Calculated properties

* Li2O in Pnma: r2SCAN calculated width of the largest electronic gap close to EF 6.482 eV, calculated E_LUMO − E_HOMO 6.482 eV [experiment: Li2O (Fm-3m): band gap = 8.0 eV]
* Pb6S2Se3Te in #6, Ag substitutional on Pb (Ag(Pb)) (site 5 of 6), 1 out of 12: vdW-DF-C09 calculated width of the largest electronic gap close to EF 0.499 eV, calculated E_LUMO − E_HOMO 0.000 eV
* MgSc2SnO6 in #146, Ag substitutional on Mg (Ag(Mg)), 1 out of 4: HSE06 calculated width of the largest electronic gap close to EF 2.704 eV, calculated E_LUMO − E_HOMO 1.353 eV, cell spin magnetic moment 1 μ_B, largest local spin magnetic moment μ_spin 0.519 μ_B
* wurtz-kesterite Li2ZnGeSe4, Br substitutional on Se (Br(Se)) (site 3 of 4), 1 out of 16: DD-PBE0 (remark: doubtful) calculated width of the largest electronic gap close to EF 1.369 eV [experiment: undoped Li2ZnGeSe4 (monoclinic, Pc): band gap = 1.86 eV]
* CdHgZn2Te4 in #115, Se substitutional on Te (Se(Te)) (next to 2 Hg and 2 Zn), doped with 6.25% selenium: r2SCAN+D3(BJ)-ATM calculated width of the largest electronic gap close to EF 0.876 eV, calculated E_LUMO − E_HOMO 0.876 eV
* Cs2MnCl4 in #12, neutral O interstitial (O(i)), 28-atom host supercell: HSEsol calculated width of the largest electronic gap close to EF 4.037 eV, calculated E_LUMO − E_HOMO 4.037 eV, cell spin magnetic moment 0.000 μ_B, largest local spin magnetic moment μ_spin 4.504 μ_B
* Al4P3As in #25, Ga substitutional on Al (Ga(Al)) (next to 4 P), 1 out of 16: PBEsol calculated width of the largest electronic gap close to EF 1.227 eV, calculated E_LUMO − E_HOMO 1.227 eV
* SrAl4O7 in C2/c, Au substituting for Al (site 1 of 2), 1 in 8: PBEsol (remark: doubtful) calculated width of the largest electronic gap close to EF 1.553 eV [experiment: SrAl4O7 (C2/c): optical gap = 5.11 eV (powder, doped with 15% Dy3+, combustion synthesis, UV absorption)]